Crystal	Symmetry	experiment	Method	Remark	Result
CoNi2Pd	P4/mmm	-	MACE-MPA-0 (machine-learned potential)	-	shear modulus (VRH average) 91.31 GPa; polycrystalline Young's modulus (Hill) 237.6 GPa; elastic modulus C11 334.7 GPa; elastic modulus C12 100.5 GPa; elastic modulus C13 160.6 GPa; elastic modulus C33 278.5 GPa
Be₂HgSSe₂	No. 36	-	r²SCAN	-	shear modulus (VRH average) 38.66 GPa; polycrystalline Young's modulus (Hill) 98.54 GPa; VRH Poisson's ratio 0.275; longitudinal wave velocity of the polycrystalline aggregate 4.634 km s⁻¹; polycrystalline transverse sound velocity 2.583 km s⁻¹
ZnZrF₆	No. 148	-	CHGNet 0.3.0 (machine-learned potential)	doubtful: the cell is unstable against strain in DFT	shear modulus (VRH average) 14.08 GPa; polycrystalline Young's modulus (Hill) 27.57 GPa; elastic modulus C11 26.49 GPa; elastic modulus C12 -17.71 GPa; elastic modulus C13 11.88 GPa; elastic modulus C33 65.21 GPa
Zr₃TaPt₄Pd₈	No. 139	-	PET-OMat-S (machine-learned potential)	-	shear modulus (VRH average) 80.88 GPa; polycrystalline Young's modulus (Hill) 212.4 GPa; elastic modulus C11 276.4 GPa; elastic modulus C12 155.6 GPa; elastic modulus C13 145.1 GPa; elastic modulus C33 262.1 GPa
Rb2K2ZnBi2	R-3m	-	PET-OMat-S (machine-learned potential)	-	shear modulus (VRH average) 5.00 GPa; polycrystalline Young's modulus (Hill) 12.82 GPa; elastic modulus C11 18.16 GPa; elastic modulus C12 5.83 GPa; elastic modulus C13 4.11 GPa; elastic modulus C33 23.96 GPa
Cu3AgGa5	I-4m2	-	PET-OMAD-S (machine-learned potential)	-	shear modulus (VRH average) 21.74 GPa; polycrystalline Young's modulus (Hill) 60.20 GPa; elastic modulus C11 118.6 GPa; elastic modulus C12 65.77 GPa; elastic modulus C13 76.13 GPa; elastic modulus C33 110.5 GPa
FeIn₂S₄	No. 82	-	PET-OMat-S (machine-learned potential)	-	shear modulus (VRH average) 15.89 GPa; polycrystalline Young's modulus (Hill) 41.01 GPa; elastic modulus C11 42.55 GPa; elastic modulus C12 28.12 GPa; elastic modulus C13 25.82 GPa; elastic modulus C33 49.27 GPa
MgGa₂Se₄	No. 111	-	PET-OMat-S (machine-learned potential)	-	shear modulus (VRH average) 20.34 GPa; polycrystalline Young's modulus (Hill) 51.77 GPa; elastic modulus C11 58.84 GPa; elastic modulus C12 38.74 GPa; elastic modulus C13 24.29 GPa; elastic modulus C33 52.63 GPa
Pt	Fm-3m	shear modulus = 64 GPa (fcc), Young's modulus = 172 GPa (fcc), C11 = 347 GPa (fcc), C12 = 250.7 GPa (fcc, 298 K), C44 = 76.5 GPa (single crystal, 300 K), Poisson's ratio = 0.39 (298 K)	EAM (force field)	-	shear modulus (VRH average) 62.15 GPa; polycrystalline Young's modulus (Hill) 173.6 GPa; elastic modulus C11 341.9 GPa; elastic modulus C12 250.1 GPa; elastic modulus C44 76.11 GPa; VRH Poisson's ratio 0.397
CaCdCu₄O₆	No. 11	-	SevenNet-l3i5 (machine-learned potential)	-	shear modulus (VRH average) 27.69 GPa; polycrystalline Young's modulus (Hill) 72.71 GPa; VRH Poisson's ratio 0.313; longitudinal wave velocity of the polycrystalline aggregate 4.298 km s⁻¹; polycrystalline transverse sound velocity 2.244 km s⁻¹; θD from the mean sound velocity 320.8 K
BeZnTe₂	No. 33	-	MACE-MPA-0 (machine-learned potential)	-	shear modulus (VRH average) 27.24 GPa; polycrystalline Young's modulus (Hill) 69.90 GPa; VRH Poisson's ratio 0.283; longitudinal wave velocity of the polycrystalline aggregate 4.162 km s⁻¹; polycrystalline transverse sound velocity 2.290 km s⁻¹; θD from the mean sound velocity 255.4 K
Zn₄Pb₃SiAs₈	No. 5	-	PET-OMAD-S (machine-learned potential)	-	shear modulus (VRH average) 23.74 GPa; polycrystalline Young's modulus (Hill) 62.25 GPa; VRH Poisson's ratio 0.311; longitudinal wave velocity of the polycrystalline aggregate 3.714 km s⁻¹; polycrystalline transverse sound velocity 1.945 km s⁻¹; θD from the mean sound velocity 221.6 K